Crystal; Symmetry; Case; Functional; Cell volume per atom [Å³/atom]; observed
Ti₃O₅; C2/m; (100) in-plane biaxial strain of -0.5%; PET-OMat-S (machine-learned potential); 11; unstrained Ti3O5 (C2/m): volume 10.93 Å³/atom (diffraction)
ZnSiBi₂; R3m; -; MACE-MPA-0 (machine-learned potential); 31; -